[PBE+D3(BJ)] alpha-SnO (space group P4/nmm), +0.8% biaxial strain in the (001) plane: a-axis lattice constant = 3.868 angstrom, lattice parameter c = 4.721 angstrom, ρ = 6.333 g/cm^3, nearest-neighbor distance averaged over all atoms = 2.251 angstrom, shortest O–neighbor distance in the first coordination shell = 2.251 angstrom, maximum first-shell bond length around oxygen = 2.251 angstrom; vs experiment: unstrained SnO (tetragonal, P4/nmm): a = 3.8, c = 4.84 Å; unstrained SnO (tetragonal, PbO (red) type, P4/nmm): density = 6.25 g/cm³
[PBE] Ba₃Mn₄Pt₄ (space group Cmcm): a-axis lattice constant = 11.17 angstrom, cell length b = 8.178 angstrom, lattice parameter c = 11.64 angstrom
[PBE] η-AuSn₄ (space group Ccce): a-axis lattice constant = 6.608 angstrom, cell length b = 11.98 angstrom, lattice parameter c = 6.659 angstrom, ρ = 8.465 g/cm^3, nearest-neighbor distance averaged over all atoms = 2.913 angstrom; vs experiment: a = 6.516 Å (298 K, Bond X-ray diffractometry, on the paper's own axes); AuSn4 (η, PtSn4 type, Aea2): density = 9.2 g/cm³
[PBEsol] CoNi₃Ge₂Si₂ (space group Pm): a-axis lattice constant = 5.292 angstrom, cell length b = 3.271 angstrom, lattice parameter c = 5.727 angstrom, ρ = 7.310 g/cm^3, nearest-neighbor distance averaged over all atoms = 2.292 angstrom, angle between the a and c axes of the conventional cell = 90.04 degrees